Ti$_5$AlSb$_2$ (space group No. 140), pH: 7 by a Pourbaix diagram (r²SCAN, with tabulated energies of ions and oxides) -> thermodynamic driving force for aqueous decomposition at pH 7 and a potential of 0 V 2.69 eV atom⁻¹, fraction of non-O, non-H atoms dissolved or released as gas at pH 7 and 0 V 0.00 %, volume ratio of oxygen-containing solid products to the parent phase at pH 7 and 0 V 1.4